Simulation summary

Sb0.125Ga1.875O3 [C2/m, monoclinic], random mixed crystal
functional: DFT (r2SCAN)
formation energy: -1.99 eV/atom

monoclinic CuCo3P4O16 [Pm, monoclinic]
functional: DFT (r2SCAN)
formation energy: -1.77 eV/atom

PdGa [P213]
functional: DFT (r2SCAN)
formation energy: -0.66 eV/atom
experimental value: formation enthalpy -143.2 kJ/mol, or -0.7421 eV/atom (powder, direct synthesis calorimetry)

Ru0.375Zr0.625O2 [Pbcn, orthorhombic], random mixed crystal
functional: DFT (r2SCAN)
formation energy: -2.66 eV/atom

GdAl0.5Ga0.5O3 [Pnma], random alloy
functional: DFT (r2SCAN)
formation energy: -3.25 eV/atom

rhombohedral AlAuBa2 [R3m, rhombohedral]
functional: r²SCAN+rVV10
formation energy: -0.47 eV/atom

Y3CoAlS7 [P63]
functional: DFT (r2SCAN)
formation energy: -1.83 eV/atom

LaGa0.875Ti0.125O3 [Pnma, orthorhombic], random mixed crystal
functional: r²SCAN+U
formation energy: -3.12 eV/atom

BaNiCl5 [Immm]
functional: r²SCAN+U+rVV10
formation energy: -1.60 eV/atom

Rh0.125Sn0.875S [Pnma, orthorhombic], random mixed crystal
functional: r²SCAN+rVV10
remark: The cell didn't keep the structure that is given, since its atoms moved up to 1.4 Å from their sites, so its values are those of a distorted form
formation energy: -0.45 eV/atom

monoclinic MnCa2SbO6 [P2_1/m, monoclinic]
functional: r²SCAN+U
formation energy: -2.53 eV/atom

Ag0.133Pb0.867Te [Fm-3m, cubic], random mixed crystal
functional: r²SCAN+rVV10
formation energy: -0.39 eV/atom

rhombohedral Ir3La [R-3m, rhombohedral]
functional: DFT (r2SCAN)
formation energy: -0.58 eV/atom

Co21Ga0.5Hf1.5B6 [Fm-3m, cubic], random mixed crystal
functional: DFT (r2SCAN)
formation energy: -0.19 eV/atom

defect chalcopyrite cobalt thiogallate
functional: DFT (r2SCAN)
formation energy: -0.74 eV/atom

La3InS6 [P21212]
functional: DFT (r2SCAN)
formation energy: -2.09 eV/atom